DFT results

Ti₃AlGa [Cm] was studied in N12, where its magnetization M equals 0.0 μB/atom.

Within PBEsol, Ga₅Al₂N₅AsP [Cm] is found to have an atomic volume of 13 A^3/atom.

Experiment gives Na3Sn2F6Cl (R-3c) an optical gap of 3.88 eV (UV-vis-NIR diffuse reflectance edge). Na₃Sn₂F₆Cl [R3̄c] was studied in PBEsol, where its computed width of the largest electronic gap close to E_F equals 3.132 eV and its computed energy of the lowest unoccupied state relative to the highest occupied state equals 3.132 eV.

Within r2SCAN, the (100) surface of La2Cu2O5 [C2/m] (6.1 Å film) is found to have an average distance from each atom to its closest neighbor of 2.007 Å, a z_max − z_min of the slab's atomic positions of 4.323 Å and a shortest interatomic distance of 1.872 Å.

The (100) surface plane of CaPdNiP₂ [I4̄m2] (film 8.0 angstroms in thickness) was studied in PBEsol, where its surface formation energy equals 1.2 J/m².

Within LDA (VWN), NbIrPb [F4̄3m] is found to have a computed energy band gap of 0.7 eV.

Within MACE-MPA-0 (machine-learned potential), Mg₂Hg₂Zn₃S₇ [Cm] is found to have a formation energy per atom of -0.8 eV/atom.

Within r2SCAN, KSrSb [P6₃/mmc] is found to have an a-axis lattice constant of 5.831 Å and a length of lattice vector c of 7.192 Å.

Within PBEsol, the (100) surface plane of RuN₂ (ruthenium dinitride) [Pnnm] (film 6.1 angstroms in thickness) is found to have a surface formation energy of 2.8 J/m².

Zn₁₂SiGe₅O₂₄ [P1] was studied in PBEsol, where its arithmetic mean of the Voigt and Reuss shear moduli equals 29.41 GPa, its Hill-averaged Young's modulus equals 81.48 GPa, its highest Γ-point phonon frequency of the simulation cell equals 892.7 cm^-1, its formation energy referenced to the R3̄ phases of Zn₂SiO₄ and Zn₂GeO₄ equals 1.362 meV atom⁻¹, its ν (Hill average) equals 0.385 and its speed of sound (longitudinal, polycrystalline) equals 5.798 km s⁻¹.

Within PBEsol, the (010) surface plane of Pt₃Ni₂Al [Cmmm] (film 11.6 angstroms in thickness) is found to have a magnetization M of 0.2 μB/atom.

The (010) surface plane of alpha-tungsten diphosphide (film 4.7 angstroms in thickness) was studied in r2SCAN, where its E_vac − E_F equals 5.0 eV.

Within PBEsol, Sb substituting for Bi in Pt2BiTe3 [P-3m1] (1 in 6) is found to have an electronic density of states near the Fermi level (within about 0.4 eV) of 0.409 states/eV per atom.

Within PBEsol, the (112̄0) surface plane of SrLaPt₂P₂ [P3̄m1] (film 4.1 angstroms in thickness) (remark: doubtful) is found to have an electronic density of states near the Fermi level (within about 0.2 eV) of 0.443 states/eV per atom.

Within r2SCAN, Ag substituting for Pb in galena (PbS) [Fm-3m] (1 in 16) (remark: doubtful: it includes the strain energy of another functional's geometry) is found to have a substitution energy E_sub of 1.5 eV.

The (100) surface plane of RuAsSe [P2₁/c] (film 11.2 angstroms in thickness) was studied in HSE06, where its electron affinity (EA) equals 4.7 eV.

Nb₂S [C2/m] was studied in OFR2, where its electronic density of states near the Fermi level (within about 0.4 eV) equals 0.578 states/eV per atom.

In experiments on AgP2VS6 (P2/c), the volume is 20.47 Å³/atom (diffraction). Within rVV10, AgP₂VS₆ [P2/c] (remark: not the ground state) is found to have an atomic volume of 21 A^3/atom.

Within HSE12s, Cd substituting for Bi in Pd3Bi2MnO8 [P-1] (1 in 4) is found to have a net spin magnetic moment per cell of 5 μB and a maximum site-projected spin moment of 2.938 μB.

Cs₂PbCl₂At₂ [I4/mmm] was studied in PET-MAD-S 1.6 (machine-learned potential), where its arithmetic mean of the Voigt and Reuss shear moduli equals 8.81 GPa, its Hill-averaged Young's modulus equals 21.78 GPa, its C11 equals 31.62 GPa, its C12 equals 8.19 GPa, its C13 equals 3.85 GPa and its C33 equals 29.00 GPa.

Within HSE06, a neutral Sc-on-Al antisite in ScTiCu4Al2 [Fddd] (32-atom cell, from the pure elements) (remark: doubtful: it includes the strain energy of another functional's geometry) is found to have a defect formation energy of 1.8 eV.

The (110) surface plane of PdNiSb [F4̄3m] (film 6.2 angstroms in thickness) was studied in PBEsol, where its electronic density of states near the Fermi level (within about 0.2 eV) equals 0.834 states/eV per atom.

In2Cu2BiSb [P-4m2] was studied in LDA, where its computed energy band gap equals 0.0 eV.

A nanosheet of HfV₂SnS₈ [Pm] (2L) was studied in rev-vdW-DF2, where its E_vac − E_F equals 6.1 eV.